{"compound": "L11 PtPd", "system": "(11-20) surface, 9.8 Å thick film", "method": "PBE", "surface energy [J/m²]": 1.76}
{"compound": "Ge", "space_group": "Ia-3", "system": "(110) surface, 5.0 Å film, hydrogen-capped", "method": "PBE", "ionization energy [eV]": 4.89}
{"compound": "Co2Pt3Ni intermetallic", "space_group": "C2/m", "system": "(100) surface, 6.5 Å thick film", "method": "PBEsol", "mean distance to the nearest neighbour [Å]": 2.561, "distance between the film's outermost nuclei [Å]": 4.370, "shortest distance between two atoms [Å]": 2.543}
{"compound": "beta-PbO", "measured": "a = 5.876 Å (diffraction, on the paper's own axes)", "method": "rVV10", "lattice constant a [Å]": 5.916, "lattice constant b [Å]": 5.566, "lattice constant c [Å]": 4.851}
{"compound": "CuPt-ordered Ga0.5Al0.5As", "system": "(11-20) surface, 16.1 Å thick film", "method": "PBE", "remark": "doubtful: it includes the strain energy of another functional's geometry", "surface energy [J/m²]": 0.65}
{"compound": "anticotunnite Cs2Se", "system": "(001) surface, 5.3 Å thick film", "method": "r2SCAN", "ionization energy [eV]": 2.26}
{"compound": "Mg2AlNbO6", "space_group": "R3", "method": "SevenNet-0 (machine-learned potential)", "formation energy [eV per atom]": -2.77}
{"compound": "Ti6InSn intermetallic", "space_group": "P-6m2", "method": "PBEsol", "volume [Å³ per atom]": 17.4}
{"compound": "Sn3ZnO4 (tin zinc oxide)", "space_group": "Pmm2", "system": "point defect Cl_{O} (next to 2 Zn), 1 in every 16 substituted", "method": "PBE+D3(BJ)", "theoretical widest gap near the Fermi level [eV]": 0.269, "theoretical gap between filled and empty levels [eV]": 0.000}
{"compound": "NiFe intermetallic", "system": "(001) slab, ~9 Å thick ({10-10} of the parent hexagonal lattice)", "method": "PBEsol", "work function [eV]": 4.65}
{"compound": "AgInTe2 (silver indium telluride)", "space_group": "R3m", "system": "(11-20) surface, 8.8 Å thick film", "method": "PW91", "remark": "doubtful: it includes the strain energy of another functional's geometry", "surface energy [J/m²]": 0.05}
{"compound": "MgH4As2O8", "space_group": "P-1", "system": "P substituting for As (site 1 of 2), 1 in 4", "method": "PBE", "lattice constant a [Å]": 5.525, "lattice constant b [Å]": 8.321, "lattice constant c [Å]": 9.049, "mean distance from the doped site to its 4 nearest neighbours [Å]": 1.553, "change in volume per atom [%]": -2.134}
{"compound": "3R-MoS2", "system": "2D sheet, 3L", "method": "PBE+D3(BJ)", "cleavage energy [J/m²]": 0.55}
{"compound": "ordered In0.75Ga0.25Sb", "space_group": "P-43m", "method": "LDA", "formation energy [eV per atom]": -0.08}
{"compound": "WSnSe4", "space_group": "P-6m2", "system": "Sb substituting for Se (next to 3 W), 25% Sb", "method": "rev-vdW-DF2", "remark": "doubtful", "change in volume per atom [%]": 1.228}
{"compound": "HgZnTe2", "space_group": "R3m", "system": "(11-20) surface, 8.8 Å film", "method": "LDA", "electron affinity [eV]": 4.14}